DFT results

fluorite-type SrCl2 [Fm-3m] was studied in GW (G0W0 from LDA), where its calculated direct band gap equals 8.057 eV. Measurements on SrCl2 (Fm-3m) find a band gap of 7.5 eV (Cl K and L2).